DFT results

| Formula | Symmetry | Theory | Cell volume per atom [A^3/atom] | observed |
|---|---|---|---|---|
| Ba1 Bi1 Pd2 Sb1 | P21/m, No. 11 | r²SCAN+rVV10 | 25.0 | - |
| C12H34Cl6O14Tb2 | P-1 | r²SCAN+rVV10 | 9.5 | - |
| Ti3GaO | Cmcm | r²SCAN | 13.4 | - |
| K3NpO4(O2)2 | P21/c | r²SCAN | 17.4 | - |
| In1 La2 Ni1 | P4/mmm, No. 123 | r²SCAN | 26.3 | - |
| La2OSeCl2 | Pmc21 | r²SCAN | 23.9 | - |
| Ti5SnSb2 | I4/mcm | r²SCAN | 18.7 | - |
| La1 S4 Sc1 Y2 | P2/m, No. 10 | r²SCAN | 21.5 | - |
| C16H18FNO2 | C2 | r²SCAN+rVV10 | 9.4 | - |
| Rb3Pm2DyO6 | C2/m | r²SCAN | 18.0 | - |
| H10 N2 O8 P2 | P21/c, No. 14 | r²SCAN+rVV10 | 8.2 | volume = 8.64 Å³/atom (diffraction) |
| Li1 O12 Pu4 | P-1, No. 2 | r²SCAN+U | 15.4 | - |
| Ga4 Ni1 Pd3 | R3, No. 146 | r²SCAN | 14.2 | - |
| BaCaNi | P21/m | r²SCAN+rVV10 | 34.5 | - |
| Rh3 Ti1 | P63/mmc, No. 194 | r²SCAN | 14.0 | Rh3 Ti1 (Pm-3m): volume = 13.96 Å³/atom (diffraction) |
| Br6 Cs2 Si1 | Fm-3m, No. 225 | r²SCAN+rVV10 | 32.7 | - |
| C1 Sc1 Sn2 Y3 | Immm, No. 71 | r²SCAN | 24.6 | - |
| YNb2Co2 | I4/mmm | r²SCAN | 17.8 | - |
| Cs2 O12 Pu3 Sc1 | R-3m, No. 166 | r²SCAN | 17.9 | - |
| Mn1 O6 Pt1 Sr2 | I4/m, No. 87 | r²SCAN+U | 11.8 | - |
| Hf3 In1 | Pm-3m, No. 221 | r²SCAN | 21.5 | - |
| Ag1 Al1 O7 P2 | P21/c, No. 14 | r²SCAN | 11.1 | - |
| C1 Dy2 F2 | P-3m1, No. 164 | r²SCAN | 14.6 | - |
| Ga3 Rh1 Ti4 | P4/mmm, No. 123 | r²SCAN | 15.4 | - |
| O5 Tl4 U1 | I4/m, No. 87 | r²SCAN | 19.7 | - |
| KNaHgBr4 | P21/m | r²SCAN+rVV10 | 31.7 | - |
| Fe2Pd9Sn | P4/mmm | r²SCAN | 14.9 | - |
| Cu2 F8 Ge1 | C2/m, No. 12 | r²SCAN+U+rVV10 | 11.5 | - |
| Ca1 F6 In1 | Fm-3m, No. 225 | r²SCAN | 20.1 | - |
| In5 Ni1 Zr1 | P4/mmm, No. 123 | r²SCAN | 21.1 | - |
| Ba2 Fe1 O6 Pt1 | R-3m, No. 166 | r²SCAN+U | 13.7 | - |
| Ag2 F6 Na1 Zn1 | P21/c, No. 14 | r²SCAN | 12.9 | - |